Formula  Space group  System  observed  Method  Remark  Cell volume per atom [Å³/atom]
L12 Al3Ta  -  -  Al3Ta (I4/mmm): volume = 15.75 Å³/atom (293 K, diffraction)  LAK  -  15.9
FeAl  Pm-3m  -  volume = 12.32 Å³/atom (diffraction)  r²SCAN  -  11.6
In2N5Sc2Y  Imm2, no. 44  -  -  r²SCAN  -  12.5
C4Ca3Co  C2/m, no. 12  +1% equibiaxial strain in (100)  -  vdW-DF-cx  -  15.1
CGeSi2  P3m1, no. 156  +1.6% equibiaxial strain in (0001)  -  PBEsol  -  15.3
A15 IrV3  -  [001] axis strained uniaxially by +3%  unstrained IrV3 (Pm-3n): volume = 13.70 Å³/atom (diffraction)  r2SCAN+SOC  -  13.7
Bi2O6Sr  P-31m, no. 162  -  volume = 15.77 Å³/atom (diffraction)  r2SCAN+D4  -  15.8
Ni4Mn3Cu  Fmm2  -  -  r²SCAN  -  12.0
Ba2FO3Sc  P4/nmm, no. 129  -  -  SevenNet-l3i5+D3(BJ) (machine-learned potential)  -  17.0
LiCu2Ge  Fm-3m  -  volume = 12.78 Å³/atom (diffraction)  AM05  -  12.2
As3BN4  P-43m  -  -  PBEsol  -  11.7
CuHgNaSe4Sn  I-4, no. 82  -2.4% equibiaxial strain in (110)  -  vdW-DF-C09  -  26.9
Zn2HgS3  I212121  -  -  HSE06  -  19.6
P2PdS6  Pmna, no. 53  -  -  r2SCANh  -  22.7
rock-salt ZnO  Fm-3m  -  ZnO (P63mc): volume = 11.90 Å³/atom (298 K, diffraction)  PBEsol  -  9.7
MgPd3Co2  P-3m1  -  -  PBEsol  -  13.6
AlGa2N3  I-4m2, no. 119  [110] axis strained uniaxially by +1.6%  -  WC  -  11.2
CInSc  R-3m, no. 166  -  -  PBEsol  doubtful: the cells may differ in a second way, such as a distortion that only some of them made, so their differences needn't come from the stated change  16.5
AuNa3O  Pm-3m, no. 221  +1% equibiaxial strain in (001)  -  PBEsol  -  19.2
ordered Hf0.5Ti0.5SSe  P-3m1, no. 164  -  -  HSE06+D3(BJ)  -  20.7
BeBi2Cs2K2  R3m, no. 160  -  -  r²SCAN  -  48.4
ordered In0.25Ga0.75P0.5As0.5  Cm, no. 8  -  -  GFN1-xTB (tight binding)  -  23.6
PtSr2Zn3  R-3m, no. 166  -  -  HSE06  -  21.8
B2BaO6SrZn  Cm, no. 8  -  -  PBEsol  -  11.9